MgCN<sub>2</sub> (R-3m, #166), biaxially strained by +1% in the (11-20) plane by HSE12s → calculated E<sub>g</sub> 5.12 eV
ordered CuGa<sub>0.5</sub>Al<sub>0.5</sub>Se<sub>2</sub> (I-4, #82) by HSE06 → calculated E<sub>g</sub> 1.79 eV; vs expt.: CuGa0.5Al0.5Se2 (alloy): band gap 2.21 eV (single crystal, 10 K, from A exciton series, wavelength-modulated reflectivity)
W<sub>2</sub>NbTa<sub>3</sub>C<sub>3</sub> (P3m1, #156) by r2SCAN → calculated E<sub>g</sub> 0.00 eV
ordered Zn<sub>0.5</sub>Cd<sub>0.5</sub>S<sub>0.5</sub>Se<sub>0.5</sub> (Cm, #8), biaxially strained by -0.5% in the (001) plane by HISS → calculated E<sub>g</sub> 2.55 eV; vs expt.: Zn0.5Cd0.5S0.5Se0.5 (wurtzite, P63mc): band gap 2.43 eV (film, 300 K, optical transmission)
Ga3Al2P2Bi3 (R3m) by r2SCAN → calculated E<sub>g</sub> 0.00 eV
RbNa2OCl (P4/mbm) by LDA → calculated E<sub>g</sub> 1.03 eV
LiCsSeO<sub>4</sub> (F-43m, #216) by HSE06 → calculated E<sub>g</sub> 6.14 eV
NiPtAs2 (P-3m1) by HSEsol → calculated E<sub>g</sub> 0.00 eV
Hg<sub>2</sub>MgS<sub>3</sub> (Immm, #71) by HSE06 → calculated E<sub>g</sub> 0.00 eV
4H-SiC (P6<sub>3</sub>mc, #186), biaxially strained by -0.5% in the (10-10) plane by HSE06 → calculated E<sub>g</sub> 3.15 eV; vs expt.: unstrained SiC (4H polytype, P63mc): band gap 3.26 eV
Al<sub>3</sub>CuRh<sub>2</sub>W<sub>2</sub> (P4mm, #99), in the unit cell of W<sub>2</sub>Ag<sub>2</sub>CuAl<sub>3</sub> by HSE06 → calculated E<sub>g</sub> 0.00 eV
V<sub>2</sub>SnSrO<sub>8</sub> (P-3m1, #164), biaxially strained by -4.5% in the (11-20) plane by DD-RSH-CAM → calculated E<sub>g</sub> 6.78 eV